First-principles data

Q: What does DFT (PBE) give for NiCr5Te6 (space group P-3m1, #164)?
A: The unit-cell parameter a is 4.072 angstrom, the unit cell dimension c is 18.37 angstrom, the density ρ is 6.826 g/cc and the average nearest-neighbor distance is 2.793 angstrom.

Task: estimate the PET-OMat-S (machine-learned potential) result for RbCsPtI6 (space group F-43m).
Answer: lowest optical-branch frequency at the BZ center (negative for an imaginary mode) 11.22 1/cm

Q: What does DFT (PBEsol) give for V2FeCuO7 (space group C2, #5)?
A: The formation energy per atom is -1.86 eV/atom.

Task: estimate the DFT (PBE) result for Re2W (space group Fmmm, #69) (remark: doubtful).
Answer: average band velocity magnitude at E_F 6.495 10⁵ m/s

Task: estimate the DFT (PBEsol) result for NiCoPt2 (space group P2/m, #10).
Answer: density ρ 16.17 g/cc, average nearest-neighbor distance 2.607 angstrom, unit-cell parameter a 4.492 angstrom, b-axis lattice constant 2.669 angstrom, unit cell dimension c 4.639 angstrom and conventional-cell β 110.4 degrees

Q: What does DFT (PBE) give for Hg3Mg3Se5S (space group Cm, #8) (biaxial ε_∥ = +1%, (001) plane)?
A: The E(ε) − E(0) is 1.410 meV per atom and the direction-averaged in-plane stress σ_ip (positive for tension) is 0.817 GPa.

Q: What does DFT-LDA give for CuZn3O4 (space group C2/m) (-0.5% biaxial strain in the (001) plane)?
A: The distance from Cu to its farthest first-shell neighbor is 1.975 angstrom and the out-of-plane strain ε_⊥ for the (001) orientation is 0.595 %.

Q: What does RPBE give for CdHgS2 (space group P-4m2)?
A: The arithmetic mean of the Voigt and Reuss shear moduli is 15.62 GPa, the Hill-averaged Young's modulus is 42.22 GPa, the elastic tensor component C11 is 73.59 GPa, the elastic tensor component C12 is 26.99 GPa and the elastic tensor component C13 is 41.61 GPa.

Q: What does DFT (PBE) give for InFe2Co4Ge (space group P4/nmm, #129) (remark: doubtful: the average over energy may be far from the value at the Fermi level itself, and can even change the other way)?
A: The DOS within ~0.4 eV of E_F is 0.587 states/eV per atom and the near-E_F spin polarization is -31.08 %.

Q: What does DFT (PBE) give for BaFeO3 (space group Pm-3m) (+1.5% shear strain between [001] and [110])?
A: The computed E_gap is 0.00 eV.

Q: What does Stillinger-Weber (force field) give for CdZn2Te3 (space group P3m1)?
A: The arithmetic mean of the Voigt and Reuss shear moduli is 20.58 GPa, the Hill-averaged Young's modulus is 54.26 GPa, the elastic tensor component C11 is 84.87 GPa, the elastic tensor component C12 is 37.83 GPa, the elastic tensor component C13 is 32.15 GPa and the elastic tensor component C33 is 75.57 GPa.

Task: estimate the HSE06@PBE result for BaSrZr2O6 (space group Amm2) (started as Cm).
Answer: computed E_g^dir 5.419 eV

Task: estimate the DFT (PBEsol) result for cubic perovskite cesium calcium fluoride.
Answer: atomic volume 18.2 A^3/atom

Task: estimate the PBE+U result for MnGaRbO4 (space group Imm2, #44).
Answer: atomic volume 18.4 A^3/atom

Q: What does DFT-LDA give for MoCo3Si8 (space group Cmmm)?
A: The DOS within ~0.4 eV of E_F is 0.454 states/eV per atom.

Q: What does DFT (PBEsol) give for SrTaP2Cl (space group Ima2) (+2.4% biaxial strain in the (001) plane)?
A: The unit-cell parameter a is 9.987 angstrom, the b-axis lattice constant is 7.107 angstrom, the unit cell dimension c is 6.500 angstrom, the density ρ is 5.269 g/cc, the average nearest-neighbor distance is 2.519 angstrom and the shortest Sr–X distance (X in the first shell) is 2.950 angstrom.

When Ta (P-421m) is measured, the volume is 18.44 Å³/atom (295 K, diffraction).
Task: estimate the r2SCAN meta-GGA result for hexagonal close-packed tantalum.
Answer: atomic volume 18.5 A^3/atom

Q: What does r²SCAN+rVV10 give for TiMoCSn (space group Pmm2) (at 6 GPa)?
A: The DOS within ~0.2 eV of E_F is 0.861 states/eV per atom.

Q: What does PET-OMAD-S (machine-learned potential) give for HgCdSSe (space group R3m, #160) (biaxial ε_∥ = -4.5%, (0001) plane)?
A: The atomic volume is 25.4 A^3/atom.

Task: estimate the HSE06@PBE result for La2Si3O9 (space group P63/m, #176) (remark: doubtful).
Answer: computed E_g^dir 6.954 eV

Q: What does DFT (PBE) give for GaInNSb (space group P3m1, #156) ((0001) biaxial strain, ε_∥ = +3%, ε_⊥ = 0) (remark: doubtful)?
A: The average band velocity magnitude at E_F is 4.003 10⁵ m/s.

Task: estimate the GLLB-SC result for WTeMo2O12 (space group P4, #75) (biaxial ε_∥ = -2.25%, (100) plane) (remark: doubtful).
Answer: hole effective mass (harmonic mean over directions) 1.906 mₑ

Task: estimate the AM05 result for MoAlN2 (space group P63/mmc, #194).
Answer: formation energy per atom -0.76 eV/atom

Task: estimate the PBE+D3(BJ) result for CdI2-type hafnium diselenide (-0.5% [11-20] uniaxial strain).
Answer: lowest optical-branch frequency at the BZ center (negative for an imaginary mode) 99.06 1/cm